Simulation summary

We ran r²SCAN on ZrRe₂O₈ (P3̄m1) (remark: doubtful: it includes the strain energy of another functional's geometry) and found that its formation energy from the elements is -2.04 eV atom⁻¹.

We ran PW91 on L12 Pd₃Fe and found that its volume is 14.7 Å^3/atom.

We ran PBE on CoBC (P-6m2) (at 6 GPa) and found that its ΔV/V_0 is -2.772 %.

We ran Stillinger-Weber (force field) on Cd₄Hg₂S₅Te (P3m1) and found that its K_0 is 60 GPa.

When ordered Mg₀.₅Cd₁.₅CuO₃ (P3m1) ((0001)-plane biaxial strain: +1.6%) is calculated with r²SCAN (remark: doubtful), the c-axis length is 14.54 Å.

When Ga3AlPSb3 (P3m1) is calculated with SevenNet-l3i5 (machine-learned potential), the K_0 is 44 GPa.

When TiVO4 (Cm) (+3% uniaxial strain along [010]) is calculated with PBE, the length of lattice vector a is 12.02 Å, the b lattice parameter is 3.865 Å, the c-axis length is 6.485 Å, the mass density is 3.739 g cm⁻³, the average nearest-neighbor distance ⟨d_NN⟩ is 1.843 Å and the minimum first-shell coordination distance d_min of Ti is 1.774 Å.

When V₃AgZn₈ (P4/mmm) is calculated with PBE (remark: doubtful), the formation energy from the elements is 0.02 eV atom⁻¹.

We ran PBE on tetragonal SrTiO₃ (I4/mcm) and found that its volume is 12.2 Å^3/atom. As measured, it has a volume of 11.84 Å³/atom (diffraction).

When Na₃NbO₈ (I4̄2m) is calculated with r²SCAN, the formation energy from the elements is -1.46 eV atom⁻¹.

When PbCdS2 (R-3m) (on the lattice of PbZnS2) is calculated with PBEsol, the computed E_g^dir is 1.203 eV.

When ordered CoGe₀.₂₅Si₀.₇₅ (R3) (under uniaxial strain of +2% in the [112̄0] direction) is calculated with LDA, the volume is 10.7 Å^3/atom.

We ran LAK on Mo3ReS5Se3 (P3m1) (+1.6% biaxial strain in the (0001) plane, other dimensions held) and found that its magnetization M is 0.08 μB per atom.

When a two-dimensional structure of GeSb₂Te₄ is calculated with PET-OMAD-S (machine-learned potential), the average in-plane Young's modulus Y_2D is 55.40 N/m.

When AlB₃N₄ (Imm2) is calculated with HSE06@PBE, the computed band gap is 4.56 eV.

When AlB7N8 (Fmm2) (at 2 GPa) is calculated with PBE+D3(BJ), the harmonic average of the effective mass of holes over crystal directions is 1.295 m₀.

When TiSiO₄ (Cmmm) is calculated with LDA+U, the computed band gap is 1.28 eV.

When ordered W₀.₂₅Mo₀.₇₅Co (P6̄m2) is calculated with MACE-MPA-0 (machine-learned potential), the formation energy from the elements is 0.23 eV atom⁻¹.

We ran PBE on Ni₂AlSb (P4mm) ((100)-plane biaxial strain: -1.5%) (remark: doubtful) and found that its strain energy is 2.618 meV/atom.

We ran MACE-MPA-0 (machine-learned potential) on LiNbO₃ (P4mm) and found that its lowest optical phonon frequency at Γ (imaginary shown as negative) is 186.2 cm^-1.

We ran GW (G₀W₀@PBE) on wurtzite ZnO and found that its computed band gap is 1.59 eV. Experimentally, it has a band gap of 3.2 eV (wurtzite).

We ran GW (G₀W₀@PBEsol) on InAlN2 (P3m1) (+1% biaxial strain in the (0001) plane) and found that its computed band gap is 1.95 eV. In experiments on Al0.5In0.5N (alloy, wurtzite, P63mc), the optical gap is 2.56 eV (film, sputtered on sapphire, degenerate n-type 10^20-10^21 cm-3, Burstein-Moss shifted).

When ordered TiAl₀.₅Ga₀.₅O₃ (R3) ((0001)-plane biaxial strain: -1.5%) is calculated with PBEsol, the magnetization M is 0.20 μB per atom.

When In₂GaP₃ (P3m1) is calculated with MACE-MPA-0 (machine-learned potential), the elastic constant C44 is 27.70 GPa, the Poisson's ratio from the Hill-averaged bulk and shear moduli is 0.303, the estimated Vickers hardness (empirical correlation) is 4.684 GPa, the isotropic aggregate V_P is 5.014 km s⁻¹, the transverse sound velocity v_t of the polycrystalline aggregate is 2.664 km s⁻¹ and the Θ_D (elastic) is 303.8 K.